Crystal	Symmetry	Case	Method	Remark	Result	lab value
rutile-type zinc(II) fluoride(110) slab	-	13.6 Å film	PBEsol+D3	-	calculated band gap Eg 3.39 eV	bulk ZnF2 (P42/mnm): band gap = 7.0 eV
In2ScGaAl4O12	P1	-	optB88-vdW	doubtful: it includes the strain energy of another functional's geometry	enthalpy of formation -2.73 eV/atom	-
rhombohedral K4PtPd(11-20) slab	R-3m, No. 166	5.4 Å film	PBEsol	-	E_vac − E_VBM 2.76 eV	-
cubic Cd3AgZn4	Im-3m, No. 229	-	PBEsol	-	D_calc 8.653 g/cm^3; nearest-neighbor distance averaged over all atoms 2.803 Å; mean Ag–neighbor distance (8 nearest neighbors) 2.803 Å; mean Cd–neighbor distance (8 nearest neighbors) 2.803 Å	-
WGeSi	I4mm	-	PBE	-	unit-cell parameter a 3.287 Å; c-axis lattice parameter 8.084 Å; D_calc 10.82 g/cm^3; nearest-neighbor distance averaged over all atoms 2.649 Å; closest atom–atom distance 2.647 Å	-
orthorhombic Ba3HfTi2O9	Pmm2, No. 25	neutral Hf-on-Ba antisite (site 2 of 2), 30-atom cell	r2SCAN	-	net spin magnetization integrated over the cell 2 μB; largest local spin magnetic moment μ_spin 0.308 μB	-
monoclinic Na2MgSiO4	Pc, No. 7	-	revPBE+D3	doubtful: it includes the strain energy of another functional's geometry	enthalpy of formation -2.46 eV/atom	-
rhombohedral GaAlSb2(11-20) slab	R3m, No. 160	8.8 Å film	PBEsol+D3	-	electron affinity χ 3.88 eV	-
tetragonal K2ZrWO6	P4/mmm, No. 123	-	r²SCAN+rVV10	doubtful	D(E) averaged from about 0.4 eV below to about 0.4 eV above EF 0.074 states/eV per atom	-
In2NP	-	film, in (100) orientation,, about 8 Å thick (on the ordered crystal's own axes), with As for the outermost P	HSEsol	-	electron affinity χ 4.18 eV	-
6H-cadmium diiodide	P-3m1, No. 164	two-dimensional structure, 3 layers	revPBE+D3(BJ)	-	E_vac − E_VBM 6.25 eV	-
rhombohedral InAlAsBi(11-20) slab	R3m, No. 160	6.7 Å film	PET-OMAD-S (machine-learned potential)	-	surface energy σ 0.47 J/m2	-
monoclinic SnGe	Cm, No. 8	Sb dopant on a Ge site (site 1 of 5), 1 in 15	PBE	-	D(E) averaged from about 0.4 eV below to about 0.4 eV above EF 0.202 states/eV per atom	-
hexagonal BiTaN2S	P-6m2, No. 187	Si dopant on a Bi site, 1 in 6	SevenNet-l3i5 (machine-learned potential)	-	substitutional energy -3.27 eV	-
rock-salt strontium monotelluride(110) slab	-	14.0 Å film	PET-OMat-S (machine-learned potential)	-	surface energy σ 0.56 J/m2	-
rhombohedral In2SeS	R3m, No. 160	I dopant on a Se site, 1 in 7	PBE+D3(BJ)	doubtful	substitutional energy 0.72 eV	-
HgGeSe2	Pmn21	(100) surface, 7.8 Å film	HSE06	-	E_vac − E_VBM 5.79 eV	-
orthorhombic WTiO4	Imm2, No. 44	-	PBEsol	-	unit-cell parameter a 3.998 Å; b lattice parameter 6.547 Å; c-axis lattice parameter 7.357 Å; D_calc 5.101 g/cm^3; nearest-neighbor distance averaged over all atoms 1.872 Å; closest atom–atom distance 1.831 Å	-
trigonal In2PSb(11-20) slab	P3m1, No. 156	4.4 Å film	PBE	-	electron affinity χ 3.60 eV	-
CoNiP2	Pmma	-	LAK	doubtful: it includes the strain energy of another functional's geometry	enthalpy of formation -0.22 eV/atom	-
trigonal Nb2W2Se5Te3	P3m1, No. 156	neutral Nb vacancy (next to 6 Se), 36-atom cell	rev-vdW-DF2	-	average nearest-neighbor outward relaxation at the defect site -0.016 Å; maximum change in position of a host atom 0.068 Å	-
trigonal CdZn3S2Se2	P3m1, No. 156	neutral Cd vacancy, 32-atom cell	PBE+D3(BJ)	doubtful	net spin magnetization integrated over the cell 0.485 μB; largest local spin magnetic moment μ_spin 0.155 μB	-
orthorhombic IrMoO5(010) slab	Amm2, No. 38	9.9 Å film	PBE	-	workfunction 5.27 eV	-
TiNbO4	-	film, in (100) orientation,, about 10 Å thick ({110} on the underlying tetragonal axes)	LDA	doubtful: a missing or small moment may come from starting with too little spin, or none	D(E) averaged from about 0.2 eV below to about 0.2 eV above EF 0.456 states/eV per atom	-
tetragonal zirconium(IV) oxide (ZrO2)	P42/nmc, No. 137	(100) slab, 3.6 Å film	WC	-	electron affinity χ 2.67 eV	ZrO2 (phase not stated): electron affinity = 2.4 eV
tetragonal Ge2SiC	P-4m2, No. 115	Al dopant on a Si site, 1 in 8	GFN1-xTB (tight binding)	-	D(E) averaged from about 0.4 eV below to about 0.4 eV above EF 0.209 states/eV per atom	-
rhombohedral cobalt metastannate (CoSnO3)	R-3, No. 148	-	LDA	doubtful: it includes the strain energy of another functional's geometry	enthalpy of formation -1.39 eV/atom	-
orthorhombic HfMgB4	Immm, No. 71	-	PET-MAD-S 1.6 (machine-learned potential)	-	B0 162 GPa	-
orthorhombic diantimony triselenide (Sb2Se3)	Pnma, No. 62	two-dimensional structure, 2 layers	r²SCAN+D3(BJ)	-	E_vac − E_VBM 5.12 eV	Sb2Se3 (orthorhombic, Pbnm setting, Pnma): ionisation energy = 5.13 eV ((100) face, XPS valence band edge and secondary electron cut-off)
tetragonal TiTa2Co9	P4/mmm, No. 123	Ni dopant on a Co site (site 4 of 4), 5.56% Ni	PBEsol	-	D(E) averaged from about 0.4 eV below to about 0.4 eV above EF 1.126 states/eV per atom	-
tetragonal cesium lithium lanthanum chloride (Cs2LiLaCl6)	I4/mmm, No. 139	-	HSE06@PBE	doubtful: the result may have an error that comes from the set-up or the analysis	calculated band gap Eg 8.28 eV	-
rhombohedral MgCdZn2S4	R3m, No. 160	Ga dopant on a Zn site (site 2 of 2), 1 in 8	SevenNet-0 (machine-learned potential)	-	substitutional energy 0.25 eV	-